Compound; Space group; lab value; Theory; Result
IrPt3Sn4; P2/m; -; r2SCAN meta-GGA; K0 151 GPa
C20H11ClN2O3; P-1, triclinic; -; r²SCAN+rVV10; "mean Bader atomic volume of carbon 9.5 Å3; mean Bader atomic volume of hydrogen 5.6 Å3; mean Bader atomic volume of oxygen 16.4 Å3; mean Bader atomic volume of nitrogen 18.7 Å3; mean Bader atomic volume of chlorine 29.3 Å3"
C2HCsN8; Pc, monoclinic; -; r²SCAN+rVV10; E_f 0.01 eV atom⁻¹
Sn2Pd9Mn; P4/mmm, tetragonal; -; r2SCAN meta-GGA; "unscreened plasma frequency 3.43 eV; Fermi velocity vF (rms) 3.47 ×10⁵ m/s; bulk resistivity × electron mean free path 17.1 ×10⁻¹⁶ Ω m²; min. plasma freq. 3.30 eV; largest principal value of ωp 3.49 eV; resistivity–mean free path product along the best axis 16.9 ×10⁻¹⁶ Ω m²"
Ba4Bi2O; P21/m; -; r²SCAN+rVV10; atomic volume 38.9 Å³/atom
Y2ON; C2/c, monoclinic; -; r2SCAN meta-GGA; "Y-4d N(EF) per eV per Y atom 0.38; O-2p N(EF) per eV per O atom 0.046; N-2p N(EF) per eV per N atom 0.051"
GaZnAgSc; F-43m, cubic; -; r2SCAN meta-GGA; "spectral position of the reflectivity minimum 420 nm; reflectance at the local minimum of the reflection spectrum 42 %"
Ir2Cd3H12; P1; -; r2SCAN meta-GGA; energy separation between the two highest valence bands 0.33 eV
Fe2CuRbCl8; C2/m, monoclinic; -; r²SCAN+U+rVV10; "E_above_hull 62 meV/atom; theoretical density 2.85 g/cm^3"
Tb7RhI12; R-3; -; r²SCAN+rVV10 shifted to the HSE06 gap; "ordinary index no at 589 nm (E ⊥ c) 2.27; n (E ∥ c, λ = 589 nm) 2.58"
Ag2Cs6O; P63mc, hexagonal; -; r2SCAN meta-GGA; "Ag-4d N(EF) per eV per Ag atom 0.002; O-2p N(EF) per eV per O atom 0.074"
Bi2AgF8; C2/m, monoclinic; -; r2SCAN meta-GGA; "electron effective mass mn* (density of states) 7.5 m_e; effective DOS Nc (T = 300 K) 5.2e+20 per cm³; splitting between the lowest CB and the next like-spin CB 4.58 eV; hole effective mass 3.7 m_e; hole density-of-states effective mass 5.4 m_e; effective DOS Nv (T = 300 K) 3.2e+20 per cm³"
AlInMo4C2; P-6m2, hexagonal; -; r2SCAN meta-GGA; "electric field gradient Vzz at In -20.3 ×10²¹ V/m²; electric field gradient asymmetry η at the indium nucleus 0.00; In quadrupolar coupling constant CQ (absolute value) 379 MHz; highest ν_NQR(In) 63.1 MHz; electric field gradient Vzz at Al -3.96 ×10²¹ V/m²; electric field gradient asymmetry η at the aluminum nucleus 0.00"
TiSc3Rb3S8; R-3m, rhombohedral; -; r²SCAN+rVV10; "average Bader charge of Rb 0.81 e; average Bader charge of Sc 1.88 e; average Bader charge of Ti 1.92 e; average Bader charge of S -1.25 e"
C12H22Se2Si2; P-1, triclinic; -; r²SCAN+rVV10; "electron effective mass at 9° from the normal to the bc plane 4.7 m_e; effective electron mass along a direction 9° from [010] 11 m_e; conduction-band effective mass at 6° from the normal to the (001) plane 16 m_e"
Bi2Ru2O7; Fd-3m; -; r2SCAN meta-GGA; "2p-projected electron count per O site in the occupied bands 4.9; occupied O 2p band center relative to the Fermi level -4.61 eV"
Al2ZnAu4Cu; R-3m, rhombohedral; -; r2SCAN meta-GGA; "reflectivity for light of wavelength 450 nm 67 %; reflectivity for light of wavelength 550 nm 67 %; reflectivity for light of wavelength 633 nm 66 %; reflectivity for light of wavelength 650 nm 66 %"
Cu4Rh2La; I4/mmm, tetragonal; -; r2SCAN meta-GGA; "Cu–Cu nearest-neighbor distance 2.46 angstrom; Rh–Rh nearest-neighbor distance 2.57 angstrom; La–Cu nearest-neighbor distance 2.81 angstrom"
SrBa3Ge2; Ibam, orthorhombic; -; r2SCAN meta-GGA; atomic volume 39.4 Å³/atom
Ba2Cu2AlF11; P32; -; r2SCAN meta-GGA; "ratio of bulk to shear moduli (K/G) 2.43; longitudinal sound velocity vL 4.45 km/s; S-wave velocity VS 2.29 km/s; mean acoustic wave velocity 2.57 km/s; Debye temperature 320 K; minimum lattice thermal conductivity κ_min 0.88 W m-1 K-1"
Rh3MgCa2; P63/mmc, hexagonal; -; r2SCAN meta-GGA; "second-order elastic constant C11 165 GPa; second-order elastic constant C12 86.6 GPa; second-order elastic constant C13 57.0 GPa; second-order elastic constant C33 156 GPa; second-order elastic constant C44 16.8 GPa"
Rb2K4Co2O5; P42/mnm; -; r2SCAN meta-GGA; "antiferromagnetic ordering temperature 17 K; T_MFA 315 K; TCW -323 K; magnon band width 24 meV"
ZnCu2O4; I41/a, tetragonal; -; r2SCAN meta-GGA; "3d-projected electron count per Cu site in the occupied bands 9.0; occupied Cu 3d band center relative to the valence band maximum -3.21 eV; 3d-projected electron count per Zn site in the occupied bands 9.9; occupied Zn 3d band center relative to the valence band maximum -5.40 eV; 2p-projected electron count per O site in the occupied bands 5.1; occupied O 2p band center relative to the valence band maximum -3.67 eV"
ZnAu4Mg2Sr; R-3m, rhombohedral; -; r2SCAN meta-GGA; "Au–Zn nearest-neighbor distance 2.65 angstrom; Mg–Au nearest-neighbor distance 2.73 angstrom; Sr–Au nearest-neighbor distance 3.28 angstrom"
SnRh4Mg2Ge; P4/mmm, tetragonal; -; r2SCAN meta-GGA; "average Bader charge of Mg 1.62 e; average Bader charge of Rh -0.99 e; average Bader charge of Sn 0.50 e; average Bader charge of Ge 0.22 e"
BaSi2O2N2; Cmc21, orthorhombic; BaSi2O2N2 (Pbcn): volume = 13.27 Å³/atom (diffraction); r2SCAN meta-GGA; atomic volume 13.3 Å³/atom
Cu6FeO8; Fm-3m; -; r²SCAN+U; "abs. cross section per particle volume (small sphere in water, 400–700 nm) 11 μm²/μm³; abs. cross section per particle volume (small sphere in water, 700–1350 nm) 6.6 μm²/μm³"
UCaNa2O4; P2/m, monoclinic; -; r²SCAN+U shifted to the HSE06 gap; "refractive index at 589 nm for light polarized at 30° to a 1.81; principal refractive index at 589 nm (axis inclined 11° to c) 1.97; RI at 589 nm (along b) 2.09"
SnCoTb; Pnma, orthorhombic; -; r2SCAN meta-GGA; atomic volume 21.1 Å³/atom
CeCa2LiTe4; P2/m, monoclinic; -; r²SCAN+rVV10; magnetic moment per atom 0.00 Bohr magnetons per atom
Tl2NaKO2; Cm, monoclinic; -; r2SCAN meta-GGA; "average Bader charge of K 0.79 e; average Bader charge of Na 0.87 e; average Bader charge of Tl 0.46 e; average Bader charge of O -1.28 e"
C12H14N4O4Zn; C2/c, monoclinic; -; r²SCAN+rVV10; "mean Bader atomic volume of zinc 8.9 Å3; mean Bader atomic volume of carbon 8.9 Å3; mean Bader atomic volume of oxygen 16.7 Å3; mean Bader atomic volume of nitrogen 11.8 Å3; mean Bader atomic volume of hydrogen 6.7 Å3"